DFT results

Compound  Space group  System  Method  Remark  Calculated minimum direct band gap [eV]  expt.
(001)-oriented LiGaO$_2$ surface  P4$_1$2$_1$2, no. 92  4.8 Å slab  LDA  -  2.549  bulk LiGaO2 (Pna21): band gap 5.6 eV (powder, optical band gap)
wurtzite GaP  P63mc  (11-20) surface, 3.8 Å film  rSCAN  -  2.299  GaP (P63mc): band gap 2.19 eV (nanostructure, film, 10 K, photoluminescence excitation)
(10$\bar{1}$0)-oriented wurtzite InSb surface  P6$_3$mc, no. 186  12.1 Å slab  PBE  -  0.478  bulk InSb (zincblende, F-43m): band gap 0.17 eV (300 K)
(11$\bar{2}$0)-oriented Pb$_3$Sn$_2$S$_4$Se surface  R3m, no. 160  4.2 Å slab  PBE  -  1.481  -
high-pressure rhombohedral KO$_3$Cl  -  -  HSE06@PBE  -  6.704  KO3Cl (P21/m): band gap 8.0 eV (reflection and photoemission yield spectra)
GaAl4P5  I-4  (100) surface, 4.3 Å film  HSE06@PBE  -  1.275  -
zinc-blende GaAs  -  -  HSE06  -  1.290  band gap 1.42 eV (cubic, direct)
(010)-oriented RbBSe$_3$ surface  P2$_1$/c, no. 14  18.4 Å slab  HSE06@PBE  -  2.717  -
zinc-blende SnC  F-43m  (110) surface, 3.6 Å film, hydrogen-capped  HSE06@PBE  -  4.153  -
(001)-oriented rock-salt PbTe surface  Fm$\bar{3}$m, no. 225  6.4 Å slab  HSE06  doubtful: the k-points may have missed a band edge, or a crossing of bands  1.679  bulk PbTe (rocksalt, Fm-3m): smallest direct gap 0.32 eV (300 K, direct)
SnSSe  P2$_1$/m, no. 11  atomically thin sheet, 2L  HSE06@PBE  -  1.638  -
(001)-oriented SiS$_2$ surface  Pa$\bar{3}$, no. 205  5.7 Å slab  HSE06  doubtful: the cells may differ in a second way, such as a distortion that only some of them made, so their differences needn't come from the stated change  1.930  -
SnGeSeTe  Pm, no. 6  atomically thin sheet, 3L  HSE06@PBE  -  0.870  -
(11$\bar{2}$0)-oriented Ga$_3$AlSb$_4$ surface  P3m1, no. 156  10.8 Å slab  PBEsol  -  1.069  -
rutile MgF$_2$  P4$_2$/mnm, no. 136  -  HSE06@PBE  -  9.106  optical gap 11.8 eV (single crystal)
IrSbS  Pmn2$_1$, no. 31  -  LAK  -  1.441  -
LaTaO$_4$  C2/m, no. 12  -  HSEsol  -  5.667  -
SnPb$_2$SeTe$_2$  P$\bar{3}$m1, no. 164  -  r2SCAN  -  0.611  -
SnPtS$_4$  P2/m, no. 10  -  LDA (VWN)  -  0.957  -
LuScSbBi  -  (11$\bar{2}$0)-oriented film, thickness ≈ 9 Å, P substituted for the outermost Bi  PBE  -  0.498  -
tetradymite-type Sb$_2$SeTe$_2$  -  atomically thin sheet, 3L  RPBE+D3(BJ)  -  0.305  bulk Sb2SeTe2 (R-3m): band gap 0.34 eV (296 K, optical transmission)
(100)-oriented monoclinic InGaO$_3$ surface  -  12.7 Å slab  TPSS  -  2.071  bulk InGaO3 (β-Ga2O3 type, C2/m): band gap 3.3 eV (approximate)
BeZnO$_2$  P3m1, no. 156  -  HSE06@PBE  -  3.981  -
(110)-oriented C surface  Fd$\bar{3}$m, no. 227  H-terminated 3.8 Å slab  HSE06@PBE  -  3.581  bulk C (diamond, Fd-3m): smallest direct gap 7.3 eV